crystal & symmetry & case & method & result & measured \\
\hline
monoclinic KCu$_3$S$_2$ & C2/m & r2SCAN-optimized structure & DD-RSH-CAM with spin-orbit coupling & calculated band gap 2.0 eV & band gap = 1.46 eV (powder, UV-vis absorption) \\
theta-copper dialuminide & - & - & vdW-DF2 & single-crystal elastic constant C33 143 GPa; single-crystal elastic constant C44 13.3 GPa; single-crystal elastic constant C66 27.2 GPa & - \\
brownmillerite dicalcium ferrite & - & - & r2SCAN+D4 & calculated smallest direct gap 1.33 eV & - \\
1T-titanium(IV) sulfide & P$\bar{3}$m1 & - & DFT-HSE06 & calculated smallest direct gap 1.18 eV & - \\